Within PBE+U, Fe2 O5 Ti1 in C2/c, No. 15 is found to have a net magnetic moment μ of 0.00 Bohr magnetons per atom.
Cl3 Er1 in R3̄c, No. 167 was studied in r²SCAN, where its volume equals 27.6 Å3/atom.
Within r2SCAN+D4, AgBiS2 in R-3m is found to have a volume of 21.9 Å3/atom. In the lab, AgBiS2 (P-3m1) shows a volume of 22.79 Å³/atom (diffraction).
Eu1 Se3 Zr1 in Pnma, No. 62 was studied in r2SCAN+U, with Eu²⁺ and U = 5 eV, where its position of the lowest unoccupied 4f level (r2SCAN+U) equals 9.5 eV and its position of the highest occupied 4f level (r2SCAN+U) equals -0.8 eV.
Within PBEsol+DMFT at 600 K with a fixed double counting, paramagnetic, Fe2PtGa in F-43m (double counting: fixed, kelvin: 600) is found to have a DMFT spectral gap in the paramagnetic state of 0.0 eV, a largest persistent on-site moment along one axis in the paramagnetic DMFT solution of 2.6 Bohr magnetons and a largest instantaneous local magnetic moment along one axis from DMFT of 2.81 Bohr magnetons.
ZrCoH3 in Cmcm was studied in r2SCAN+rVV10, where its net magnetic moment μ equals 0.00 Bohr magnetons per atom.
Within r2SCAN+rVV10, Ir1 Si1 Ta1 in F4̄3m, No. 216 is found to have a compression modulus of 233 GPa.
Within HSE06, ZrTeSe in P3m1 is found to have a calculated minimum direct band gap of 0.95 eV.
Mn1 Ni1 O3 in Im3̄, No. 204 was studied in r²SCAN, where its maximum atomic magnetic moment μ_max equals 4.52 Bohr magnetons, its μ0M equals 0.63 T, its magnitude of the spin polarization at the Fermi level equals 100 % and its energy advantage of parallel spin alignment over the best alternative arrangement equals -8 meV per magnetic atom. Experimentally, Mn1 Ni1 O3 (R-3) has an ordered moment of 2.2 μB (for Mn, neutron diffraction). Experimentally, Mn1 Ni1 O3 (ilmenite, R-3) has a saturation magnetisation of 0.126 T (298 K).
Ag1 F3 in C222₁, No. 20 was studied in HSE06, where its calculated energy band gap equals 1.50 eV.
K1 N2 Ta1 in Pna2₁, No. 33 was studied in r2SCAN+rVV10, where its net magnetic moment μ equals 0.00 Bohr magnetons per atom.
Within PBE, Ag2 Cu1 Mn1 O4 in P2/m, No. 10 is found to have a net magnetic moment μ of 0.00 Bohr magnetons per atom.
TmAg4Zn in Cmc21 was studied in r²SCAN (remark: 4f levels left out), where its calculated energy band gap equals 0.00 eV.
ordered Ga₀.₅Al₁.₅O₃ in R3, No. 146 was studied in PBE, where its formation enthalpy equals -2.67 eV/atom.
Br1 Cl2 Cu3 in I4/mmm, No. 139 was studied in r2SCAN+rVV10, where its calculated density equals 5.54 g/cc, its energy relative to competing phases equals 142 meV atom⁻¹ and its E_coh equals 3.11 eV/atom.
Cl2 Os1 Sc2 in P3̄m1, No. 164 was studied in r²SCAN, where its formation enthalpy equals -1.35 eV/atom.